First-principles data

Q: What does LDA give for Tl2PbSnICl5 (No. 47) (remark: doubtful: it includes the strain energy of another functional's geometry)?
A: The formation energy is -0.91 eV atom⁻¹.

Task: estimate the PW91 result for KScHf2O6 (Amm2).
Answer: mh* (harmonic average over directions) 1.786 m_e

Task: estimate the optB88-vdW result for SnMoS3Se (No. 156).
Answer: volume 21.7 Å³ per atom

Task: estimate the GGA-PBEsol result for the cobalt nickel silicide Co2Ni3Si10 (No. 71) ((001) in-plane biaxial strain of +2%).
Answer: longest Ni bond length in the first coordination shell 2.364 Å and strain component in the direction normal to (001) -1.447 %

Q: What does GGA-PBEsol give for LaCuOSe (No. 129) ((110) in-plane biaxial strain of -2%)?
A: The computed lowest direct bandgap is 1.451 eV.
As measured, unstrained LaCuOSe (P4/nmm) has a band gap of 2.82 eV.

Task: estimate the r²SCAN result for the hafnium tin oxide HfSn3O8 (No. 47).
Answer: computed band gap Eg 2.36 eV

Q: What does GGA-PBE give for intermetallic LiCaAgAl (No. 216)?
A: The volume is 20.3 Å³ per atom.

Q: What does GGA-PBE give for B3N2P (No. 44)?
A: The cell length a is 2.792 Å, the unit-cell parameter b is 8.440 Å, the cell parameter along the c axis is 3.961 Å, the density is 3.253 g cm⁻³ and the average nearest-neighbor distance is 1.648 Å.

Task: estimate the HSE06@PBE result for HfSiO4 (C2/c) (on the lattice of GeSiO4).
Answer: computed lowest direct bandgap 6.025 eV

Q: What does GGA-PBE give for intermetallic ZrNb2Co2Pd7 (No. 59)?
A: The formation energy is -0.40 eV atom⁻¹.

Task: estimate the HSE06@PBE result for SnSi7C8 (No. 156) ((0001)-plane biaxial strain: +1.6%, cell clamped out of plane).
Answer: computed lowest direct bandgap 3.712 eV

Q: What does PBE+D3(BJ) give for Pt4Se5Te3 (No. 156) ([1-100] axis strained uniaxially by +3%)?
A: The volume is 21.5 Å³ per atom.